DFT results

* In2AlP2As (#156): GW (G₀W₀@PBE) theoretical smallest valence-to-conduction band gap at the same k-point 1.685 eV
* hcp Ti: DFT (r2SCAN) in-plane ρλ product 13.08 10⁻¹⁶ Ω m², (ρλ)_c 10.48 10⁻¹⁶ Ω m²
* B6As (R-3m): DFT-LDA cell volume per atom 8.9 Å³ per atom
* ZB InP, under uniaxial strain of -2.4% in the [111] direction: mBJ electron effective mass m* 0.12 m₀ [lab value: unstrained InP (zincblende, F-43m): electron mass = 0.078 m_e]
* ordered Hg0.5Zn0.5S (#186): DFT (PBEsol) softest optical mode frequency at q = 0 (negative if unstable) 24.36 cm-1, average κL at 300 K 2.115 W m⁻¹ K⁻¹, lattice thermal conductivity κ⊥ (normal to c) at 300 K 2.466 W m⁻¹ K⁻¹, lattice contribution to the c-axis thermal conductivity at 300 K 1.414 W m⁻¹ K⁻¹, lattice thermal conductivity (κxx + κyy + κzz)/3 at 300 K with one isotope per element 2.157 W m⁻¹ K⁻¹
* hafnium tantalum carbide (HfTaC2) (#129): DFT (r2SCAN) (remark: without LO-TO splitting) highest Γ-point phonon frequency 619 cm-1
* tantalum tungsten carbide (TaWC) (#156): DFT (r2SCAN) incompressibility 300 GPa
* MgO (Fm-3m): GW (G₀W₀@PBE) theoretical smallest valence-to-conduction band gap at the same k-point 7.153 eV [lab value: band gap = 7.83 eV (rock salt)]
* zinc-blende GaAs (#216), +2.4% (001) biaxial strain: GFN1-xTB (tight binding) strain-induced change in total energy 6.571 meV/atom, average in-plane stress (σxx + σyy)/2 (tensile > 0) 1.794 GPa
* ordered Rb0.75K0.25Br (#221): DFT (PBE) cell volume per atom 41.9 Å³ per atom
* rutile GeO2 (#136), at 8 gigapascals: PBE+D3 theoretical smallest valence-to-conduction band gap at the same k-point 1.808 eV [lab value: GeO2 (rutile, P42/mnm) at ambient pressure: optical gap = 5.35 eV (direct-allowed transition)]
* inverse perovskite Ti3InN: DFT (PBEsol) softest optical mode frequency at q = 0 (negative if unstable) 170.7 cm-1
* zinc-blende CuBr: DFT (PBEsol) Poisson's ratio from the Hill-averaged bulk and shear moduli 0.394, longitudinal wave velocity of the polycrystalline aggregate 3.622 km/s, polycrystalline transverse sound velocity 1.513 km/s, Debye temperature from elastic wave velocities 182.4 K [lab value: longitudinal speed of sound = 3.33 km/s (single crystal, low temperature, resonant Brillouin scattering), Debye temperature = 163 K (from elastic constants, from the elastic constants measured by Hanson et al.)]
* PbF2 (Fm-3m): DFT (PBE) (remark: doubtful) hole eff. mass (directional harmonic avg.) 5.674 m₀
* B2 RhAl, under uniaxial strain of -0.5% in the [111] direction: DFT (r2SCAN) cell volume per atom 13.2 Å³ per atom
* half-Heusler TiNiSn, at 7.5 gigapascals: DFT (PBE) cell volume per atom 16.6 Å³ per atom [lab value: TiNiSn (F-43m) at ambient pressure: volume = 17.44 Å³/atom (diffraction)]